Q: What does PBE+D3(BJ) give for WMoS2Se2 in Cm (remark: without LO-TO splitting)?
A: The highest phonon wavenumber at q = 0 (without LO–TO splitting) is 404 1/cm.

Task: estimate the Stillinger-Weber (force field) result for CdHgSeTe in P3m1 (-1.5% uniaxial strain along [0001]) (remark: without LO-TO splitting).
Answer: highest phonon wavenumber at q = 0 (without LO–TO splitting) 241 1/cm

Q: What does LDA give for CoSe in P63/mmc (remark: without LO-TO splitting)?
A: The highest phonon wavenumber at q = 0 (without LO–TO splitting) is 254 1/cm.

Task: estimate the GFN1-xTB (tight binding) result for W2Mo2S7Se in P3m1 (remark: without LO-TO splitting).
Answer: highest phonon wavenumber at q = 0 (without LO–TO splitting) 448 1/cm

Q: What does PBEsol give for Mg4CdZnAs4 in Pm (remark: without LO-TO splitting)?
A: The highest phonon wavenumber at q = 0 (without LO–TO splitting) is 296 1/cm.

Task: estimate the MACE-MPA-0 (machine-learned potential) result for ZrSnS4 in Imma (on the lattice of TiSnS4) (remark: without LO-TO splitting).
Answer: highest phonon wavenumber at q = 0 (without LO–TO splitting) 338 1/cm

Q: What does revPBE give for Li3In in Fm-3m (on the lattice of Li3Hg) (remark: without LO-TO splitting)?
A: The highest phonon wavenumber at q = 0 (without LO–TO splitting) is 407 1/cm.

Q: What does LDA give for RbF in Fm-3m (+1% uniaxial strain along [110]) (remark: without LO-TO splitting)?
A: The highest phonon wavenumber at q = 0 (without LO–TO splitting) is 175 1/cm.
When unstrained RbF (Fm-3m) is measured, the highest zone-centre phonon is 156 cm⁻¹ (far-infrared reflection).

Task: estimate the PBEsol result for GaSb in P4/mmm (at 6 GPa) (remark: without LO-TO splitting).
Answer: highest phonon wavenumber at q = 0 (without LO–TO splitting) 137 1/cm
Measurements on GaSb (F-43m) find a highest zone-centre phonon of 226 cm⁻¹ (by Raman scattering, on a bulk sample).

Q: What does PBE give for ScTaO4 in I41/a (remark: without LO-TO splitting)?
A: The highest phonon wavenumber at q = 0 (without LO–TO splitting) is 781 1/cm.

Task: estimate the PBE+D3(BJ) result for Sn3ZnO4 in Pmm2 (remark: without LO-TO splitting).
Answer: highest phonon wavenumber at q = 0 (without LO–TO splitting) 536 1/cm

Q: What does PBE give for LuSbO4 in P21212 (remark: without LO-TO splitting)?
A: The highest phonon wavenumber at q = 0 (without LO–TO splitting) is 682 1/cm.

Q: What does PBEsol give for CaWO3 in Pm-3m (remark: without LO-TO splitting)?
A: The highest phonon wavenumber at q = 0 (without LO–TO splitting) is 717 1/cm.

Q: What does SevenNet-0 (machine-learned potential) give for Au2GaBC2 in P-6m2 (remark: without LO-TO splitting)?
A: The highest phonon wavenumber at q = 0 (without LO–TO splitting) is 880 1/cm.

Q: What does r²SCAN+D3(BJ) give for 1T-SnSe2 in P-3m1 (+1.8% shear strain between [1-100] and [0001]) (remark: without LO-TO splitting)?
A: The highest phonon wavenumber at q = 0 (without LO–TO splitting) is 251 1/cm.

Q: What does SevenNet-0 (machine-learned potential) give for VN in F-43m (remark: without LO-TO splitting)?
A: The highest phonon wavenumber at q = 0 (without LO–TO splitting) is 337 1/cm.

Q: What does PET-OMAD-S (machine-learned potential) give for In2GaS3 in P-3m1 (remark: without LO-TO splitting)?
A: The highest phonon wavenumber at q = 0 (without LO–TO splitting) is 190 1/cm.

Task: estimate the PET-OMAD-S (machine-learned potential) result for alpha-Zr (-0.5% uniaxial strain along [0001]) (remark: without LO-TO splitting).
Answer: highest phonon wavenumber at q = 0 (without LO–TO splitting) 166 1/cm

Q: What does MACE-MPA-0 (machine-learned potential) give for ZnCu2P2 in I4/mmm (remark: without LO-TO splitting)?
A: The highest phonon wavenumber at q = 0 (without LO–TO splitting) is 468 1/cm.

Task: estimate the GFN1-xTB (tight binding) result for zinc blende SiGe in F-43m (+1.5% biaxial strain in the (001) plane) (remark: without LO-TO splitting).
Answer: highest phonon wavenumber at q = 0 (without LO–TO splitting) 323 1/cm
As measured, Si0.5Ge0.5 (diamond-type random alloy, Fd-3m) has a highest zone-centre phonon of 490 cm⁻¹ (film, 300 K, Raman scattering).

Q: What does MACE-MPA-0 (machine-learned potential) give for Sr2PbSnO6 in C2/m (remark: without LO-TO splitting)?
A: The highest phonon wavenumber at q = 0 (without LO–TO splitting) is 650 1/cm.

Q: What does PBE give for SrNiOTe in Cmcm (remark: without LO-TO splitting)?
A: The highest phonon wavenumber at q = 0 (without LO–TO splitting) is 501 1/cm.

Task: estimate the LDA result for Mg2ZnO3 in P-3m1 (-1% uniaxial strain along [0001]) (remark: without LO-TO splitting).
Answer: highest phonon wavenumber at q = 0 (without LO–TO splitting) 638 1/cm

Task: estimate the PET-OMAD-S (machine-learned potential) result for Ta6CN2 in P312 (remark: without LO-TO splitting).
Answer: highest phonon wavenumber at q = 0 (without LO–TO splitting) 691 1/cm

Q: What does PET-OMat-S (machine-learned potential) give for TaP in P-6m2 (remark: without LO-TO splitting)?
A: The highest phonon wavenumber at q = 0 (without LO–TO splitting) is 365 1/cm.
Experiment gives TaP (I41md) a highest zone-centre phonon of 411 cm⁻¹ (single crystal, Raman at room temperature).

Task: estimate the PET-OMat-S (machine-learned potential) result for Y4Sc2InGaN8 in Pm (remark: without LO-TO splitting).
Answer: highest phonon wavenumber at q = 0 (without LO–TO splitting) 586 1/cm

Task: estimate the PBEsol result for NaLaZr2O6 in Imm2 (+1% uniaxial strain along [010]) (remark: without LO-TO splitting).
Answer: highest phonon wavenumber at q = 0 (without LO–TO splitting) 779 1/cm

Task: estimate the GFN1-xTB (tight binding) result for B3N2P in Imm2 (remark: without LO-TO splitting).
Answer: highest phonon wavenumber at q = 0 (without LO–TO splitting) 982 1/cm

Task: estimate the MACE-MPA-0+D3(BJ) (machine-learned potential) result for In4TeSeS2 in P3m1 (remark: without LO-TO splitting).
Answer: highest phonon wavenumber at q = 0 (without LO–TO splitting) 263 1/cm

Q: What does PBEsol give for Li2HCl in R-3m (+3% uniaxial strain along [1-100]) (remark: without LO-TO splitting)?
A: The highest phonon wavenumber at q = 0 (without LO–TO splitting) is 747 1/cm.

Q: What does PBEsol give for PbSi5N8 in R-3m (remark: without LO-TO splitting)?
A: The highest phonon wavenumber at q = 0 (without LO–TO splitting) is 876 1/cm.

Task: estimate the SevenNet-0 (machine-learned potential) result for Sc2PbTiO6 in P4/mmm (remark: without LO-TO splitting).
Answer: highest phonon wavenumber at q = 0 (without LO–TO splitting) 825 1/cm